V2TaSn [Cmcm]
functional: BEEF-vdW
D(E) averaged from about 0.2 eV below to about 0.2 eV above EF: 0.897 states/eV per atom

HfAuZn4 [P6/mmm]
functional: DFT-PBEsol
D(E) averaged from about 0.2 eV below to about 0.2 eV above EF: 0.356 states/eV per atom
Hill-averaged shear modulus GH: 49.55 GPa
Young's modulus (Voigt–Reuss–Hill average): 131.3 GPa
elastic modulus C11: 216.9 GPa
elastic modulus C12: 80.84 GPa
elastic modulus C13: 81.15 GPa

BaSrCa2Pt [P4/mmm]
functional: DFT (r2SCAN)
D(E) averaged from about 0.2 eV below to about 0.2 eV above EF: 0.693 states/eV per atom
directionally averaged bare plasma frequency: 2.618 eV
Drude plasma frequency for light polarized in the basal plane: 2.707 eV
Drude ħω_p (c-axis component): 2.433 eV
directionally averaged resistivity–mean free path product: 28.56 10⁻¹⁶ Ω m²
in-plane ρ0 × λ (⊥ c): 27.31 10⁻¹⁶ Ω m²

NiCo2Al3 [P4/mmm]
functional: MS-B86bl
D(E) averaged from about 0.2 eV below to about 0.2 eV above EF: 0.553 states/eV per atom

NbNi2Cu [P4/mmm]
functional: hybrid DFT (HSE06)
D(E) averaged from about 0.2 eV below to about 0.2 eV above EF: 0.629 states/eV per atom
average Fermi velocity: 4.119 10⁵ m/s
Hill-averaged shear modulus GH: 46.33 GPa
Young's modulus (Voigt–Reuss–Hill average): 128.3 GPa
elastic modulus C11: 295.0 GPa
elastic modulus C12: 87.42 GPa

Pt2Au3 [R-3m], +1% isotropic strain within the (0001) plane
functional: hybrid DFT (HSE06)
D(E) averaged from about 0.2 eV below to about 0.2 eV above EF: 0.352 states/eV per atom
E_strained − E_unstrained: 3.210 meV/atom
mean in-plane stress σ∥ (positive = tensile): 2.997 GPa

ordered Ta0.75Nb0.25W [P4/mmm]
functional: DFT-PBEsol
D(E) averaged from about 0.2 eV below to about 0.2 eV above EF: 0.687 states/eV per atom
Hill-averaged shear modulus GH: 80.71 GPa
Young's modulus (Voigt–Reuss–Hill average): 219.4 GPa
elastic modulus C11: 388.9 GPa
elastic modulus C12: 195.8 GPa
elastic modulus C13: 194.4 GPa

Mo2PtCu [Pmm2]
functional: DFT (LDA)
D(E) averaged from about 0.2 eV below to about 0.2 eV above EF: 0.582 states/eV per atom
average Fermi velocity: 3.825 10⁵ m/s

La2PTe [P4/mmm]
functional: MS0
D(E) averaged from about 0.2 eV below to about 0.2 eV above EF: 0.367 states/eV per atom
average Fermi velocity: 7.095 10⁵ m/s

LiInCu4 [F-43m]
functional: LAK
D(E) averaged from about 0.2 eV below to about 0.2 eV above EF: 0.420 states/eV per atom

Ir3In2Al [P4/mmm]
functional: AM05
D(E) averaged from about 0.2 eV below to about 0.2 eV above EF: 0.331 states/eV per atom

TaAu [P4/nmm]
functional: DFT (r2SCAN)
D(E) averaged from about 0.2 eV below to about 0.2 eV above EF: 1.001 states/eV per atom
average Fermi velocity: 3.010 10⁵ m/s

Y3Mg [Pm-3m], using the Y3Al cell parameters
functional: OFR2
D(E) averaged from about 0.2 eV below to about 0.2 eV above EF: 1.478 states/eV per atom
average Fermi velocity: 2.285 10⁵ m/s

V3W5 [Im-3m]
functional: DFT (LDA)
D(E) averaged from about 0.2 eV below to about 0.2 eV above EF: 0.539 states/eV per atom

NbRh [P4/mmm]
functional: WC
D(E) averaged from about 0.2 eV below to about 0.2 eV above EF: 0.825 states/eV per atom
average Fermi velocity: 6.081 10⁵ m/s

La2PdSn3 [Cm]
functional: AM05
D(E) averaged from about 0.2 eV below to about 0.2 eV above EF: 0.629 states/eV per atom

Gd2Mn2Si5Ge [Amm2]
functional: hybrid DFT (HSE06)
D(E) averaged from about 0.2 eV below to about 0.2 eV above EF: 0.415 states/eV per atom
spin polarization near EF: -46.81 %
maximum site-projected spin moment: 6.965 μ_B

iridium [R-3m]
functional: TM
D(E) averaged from about 0.2 eV below to about 0.2 eV above EF: 1.055 states/eV per atom
average Fermi velocity: 5.369 10⁵ m/s
total energy with respect to the face-centered cubic phase: 58.56 meV/atom

AgPdSn [Cm], using the AgInSn cell parameters
functional: hybrid DFT (HSE06)
D(E) averaged from about 0.2 eV below to about 0.2 eV above EF: 0.408 states/eV per atom
average Fermi velocity: 6.837 10⁵ m/s

PtTi2S3Se3 [P3m1]
functional: rVV10
D(E) averaged from about 0.2 eV below to about 0.2 eV above EF: 0.237 states/eV per atom
Hill-averaged shear modulus GH: 24.21 GPa
Young's modulus (Voigt–Reuss–Hill average): 60.73 GPa
elastic modulus C11: 125.2 GPa
elastic modulus C12: 35.54 GPa
elastic modulus C13: 20.04 GPa

CoNi5 [P-6m2]
functional: DFT (r2SCAN)
D(E) averaged from about 0.2 eV below to about 0.2 eV above EF: 1.256 states/eV per atom
spin polarization near EF: -77.94 %
maximum site-projected spin moment: 1.962 μ_B

MgZrGa2 [P4/mmm]
functional: DFT-PBEsol
D(E) averaged from about 0.2 eV below to about 0.2 eV above EF: 0.300 states/eV per atom
average Fermi velocity: 7.288 10⁵ m/s
Hill-averaged shear modulus GH: 64.28 GPa
Young's modulus (Voigt–Reuss–Hill average): 157.0 GPa
elastic modulus C11: 166.7 GPa
elastic modulus C12: 42.08 GPa

V4LiCuC2 [P-6m2]
functional: hybrid DFT (HSE06)
D(E) averaged from about 0.2 eV below to about 0.2 eV above EF: 0.578 states/eV per atom

Mg5ZnSe [P4/mmm]
functional: AM05
D(E) averaged from about 0.2 eV below to about 0.2 eV above EF: 0.406 states/eV per atom

Ga2NSb [Pmc21], at 8 GPa
functional: DFT-PBEsol
D(E) averaged from about 0.2 eV below to about 0.2 eV above EF: 0.229 states/eV per atom

Ba2SrSc [F-43m]
functional: WC
D(E) averaged from about 0.2 eV below to about 0.2 eV above EF: 1.577 states/eV per atom
average Fermi velocity: 1.740 10⁵ m/s

MgIr4Zn2Ga [P4/mmm]
functional: DFT (r2SCAN)
D(E) averaged from about 0.2 eV below to about 0.2 eV above EF: 0.472 states/eV per atom

WV2Si6 [C222]
functional: DFT (LDA)
D(E) averaged from about 0.2 eV below to about 0.2 eV above EF: 0.457 states/eV per atom

BaIr2As2 [I4/mmm]
functional: MS2
D(E) averaged from about 0.2 eV below to about 0.2 eV above EF: 0.552 states/eV per atom

Sr2ZnGe3 [Cm]
functional: DFT (LDA)
D(E) averaged from about 0.2 eV below to about 0.2 eV above EF: 0.210 states/eV per atom

L12 Mn3Ge [Pm-3m], -1.2% uniaxial strain along [001]
functional: DFT (LDA)
D(E) averaged from about 0.2 eV below to about 0.2 eV above EF: 1.534 states/eV per atom
average Fermi velocity: 1.347 10⁵ m/s
spin polarization near EF: -24.44 %
maximum site-projected spin moment: 2.241 μ_B
observed: unstrained Mn3Ge (Pm-3m): ordered moment = 0.87 μB (powder, for Mn, saturation magnetisation per Mn)

MnFe2 [Cmcm], +2.4% biaxial (100) strain at constant perpendicular cell length
functional: DFT (r2SCAN)
D(E) averaged from about 0.2 eV below to about 0.2 eV above EF: 1.226 states/eV per atom
E_strained − E_unstrained: 26.29 meV/atom
mean in-plane stress σ∥ (positive = tensile): 16.34 GPa